Simulation summary

RbTlGe2Cl6 (R3) was studied in PET-OMAD-S (machine-learned potential), where its volume equals 28.7 Å^3/atom.
As₂CaMn₂ (P2₁/m) was studied in DFT (PBEsol) (remark: doubtful; without LO-TO splitting), where its highest optical phonon frequency at Γ equals 304 1/cm.
MnNi₄Pt (Cmmm) (-1.5% uniaxial strain along [100]) was studied in r2SCAN+rVV10, where its electronic density of states near the Fermi level (within about 0.2 eV) equals 0.716 states/eV per atom, its spin polarisation near the Fermi level equals -49.83 % and its maximum atom-resolved spin moment equals 3.777 Bohr magnetons.
orthorhombic tridymite (O₂Si) (C222₁) (at 1.5 GPa) was studied in HSE06 hybrid DFT, where its computed direct band gap equals 7.577 eV. As measured, O2Si (P42/mnm) at ambient pressure has an optical gap of 8.75 eV (single crystal, 290 K, optical absorption threshold).